Computed values

[GGA-PBEsol] ordered OsSi0.5Ge0.5 (P21): ΔEf = -0.16 eV atom⁻¹
[SG4] (100) tetragonal zircon BiVO4 surface (I41/amd), 3.7 Å film: electron affinity χ = 3.91 eV
[PBEsol+DMFT] FeSb2O6 (P42/mnm): highest long-lived on-site d-electron moment in the paramagnetic (PM) phase = 3.834 μ_B, largest instantaneous d-shell magnetic moment = 3.862 μ_B
[DD-r2SCANH] TiRuAl2 (F-43m), neutral Ru-on-Al antisite (next to 4 Al and 4 Ru), 32-atom cell (remark: doubtful: the run may have ended in a false, metastable or unconverged electronic or spin state): theoretical widest band gap in the vicinity of the Fermi level = 0.453 eV, theoretical E_LUMO − E_HOMO = 0.000 eV, total spin moment per cell = 0.245 μ_B, largest on-site spin moment = 0.077 μ_B
[GGA-PBEsol] (100) Sr2MgBi2 surface (Cmc21), 7.3 Å film (remark: doubtful: the gap is so narrow that the bands may be crossed or inverted): theoretical direct band gap = 0.146 eV
[r2SCAN+rVV10] In2MnZnF6 (Fm-3m): theoretical widest band gap in the vicinity of the Fermi level = 2.381 eV, theoretical E_LUMO − E_HOMO = 2.381 eV
[HSE] Cs6OTe2 (Fm-3m), arsenic dopant on a tellurium site (As_Te), 25% As: total spin moment per cell = 1 μ_B
[SevenNet-l3i5 (machine-learned potential)] LaScC (Pmmn), barium dopant on a lanthanum site (Ba_La), 1 in 12 (remark: doubtful: it relaxed to a cell whose proportions differ from the given one's by over 8%): substitution energy E_sub = 0.37 eV
[vdW-DF] Sr2AlNbO6 (Fm-3m), iridium dopant on a niobium site (Ir_Nb), 1 in 4: total spin moment per cell = 2 μ_B, largest on-site spin moment = 1.000 μ_B
[LDA] Fe2CoNi3 (P-3m1), (10-10) surface, 8.5 Å film: total magnetic moment per atom = 1.46 Bohr magnetons per atom
[optPBE-vdW] ZrFe6Ge6 (P6/mmm) (remark: not the ground state): mean density of states in a window of roughly ±0.4 eV centred on EF = 0.998 states/eV per atom, spin polarisation near the Fermi level = -40.10 %, largest on-site spin moment = 1.327 μ_B [expt.: ordered moment 1.96 μB (for Fe, 2 K, powder neutron diffraction)]
[HSE] Au3Cu (Pm-3m), Sb substituting for Au, 1 in 24 (remark: doubtful: it includes the strain energy of another functional's geometry): substitution energy E_sub = 0.47 eV